DFT results

Task: estimate the HSE result for P substituting for S (site 2 of 3) in a sheet of Mo2S3Se (8.33% P) (remark: doubtful).
Answer: ionisation energy 5.87 eV

Task: estimate the PBE+D3 result for CGe3Si2 in Imm2, #44.
Answer: lowest ω_opt(Γ) (< 0 if imaginary) 79.67 cm^-1

Task: estimate the PBE+D3(BJ) result for a substitutional Al impurity at the Sn site (next to 3 S and 3 Se) in S2SeSn2Te in P3m1, #156 (1-in-8 replacement).
Answer: unit-cell parameter a 3.756 angstrom, length of lattice vector c 11.88 angstrom, avg. dopant–NN distance (6 neighbors) 2.544 angstrom and ΔV_atom/V_atom -3.350 %

Q: What does GGA-PBE give for K2NiF4-type CdCl4Rb2?
A: The electron effective mass is 0.50 m_0.

Q: What does HSE06@PBE give for a two-dimensional crystal of S2Se4Sn3 in C2/m, #12 (thickness 1 layer)?
A: The calculated minimum direct band gap is 2.080 eV.

Task: estimate the GGA-PBE result for the ThCr2Si2-type Co2P2Sr (101) surface in I4/mmm, #139 (10.6-Å-thick slab).
Answer: WF 4.42 eV

Q: What does GGA-PBE give for the CoNiPt2 (110) surface in Pmmm, #47 (4.4-Å-thick slab)?
A: The WF is 5.28 eV.

Q: What does GGA-PBEsol give for HLi4N in I41/a, #88?
A: The ΔH_f is -0.44 eV/atom.

Task: estimate the GGA-PBE result for a (10-10) surface slab of CGaTa2 (~8 Å thick, indexed on the ordered crystal's axes).
Answer: N(E) within ~0.2 eV of E_F 0.581 states/eV per atom

Q: What does rev-vdW-DF2 give for a neutral Y interstitial in Ge2Y2Te5 in P-3m1 (36-atom cell)?
A: The maximum change in position of a host atom is 0.241 angstrom.

Task: estimate the DFT-LDA result for a two-dimensional crystal of BN in Fmm2, #42 (3L).
Answer: calculated minimum direct band gap 4.049 eV
Measurements on BN (hexagonal layered, P63/mmc) find a smallest direct gap of 6.36 eV (film, 300 K, photocurrent excitation spectroscopy).

Task: estimate the DFT-LDA result for a two-dimensional crystal of ordered SnS1.8Se0.2 in Cm, #8 (2L) (remark: doubtful).
Answer: electron affinity χ 5.48 eV

Q: What does GGA-PBE give for BiLa4Sb in I4mm, #107?
A: The unit-cell parameter a is 4.686 angstrom, the length of lattice vector c is 18.39 angstrom, the crystal density is 7.288 g/cm3, the avg. NN distance r_NN is 3.347 angstrom and the separation of the closest pair of atoms is 3.314 angstrom.

Q: What does r²SCAN give for the (100) surface of GaB2N3 in Imm2 (4.1 Å film)?
A: The surface energy σ is 2.03 J m⁻².

Q: What does GGA-PBE give for a two-dimensional crystal of S2Se4Zr3 (remark: doubtful: it includes the strain energy of another functional's geometry)?
A: The alloy formation energy referenced to the corresponding ZrSe2 and ZrS2 sheets is -1.160 meV atom⁻¹.

Task: estimate the HSE result for the alpha-quartz O2Si (10-10) surface (10.0-Å-thick slab).
Answer: electron affinity χ 3.44 eV
Experimentally, O2Si (amorphous) has an electron affinity of 0.9 eV (298 K).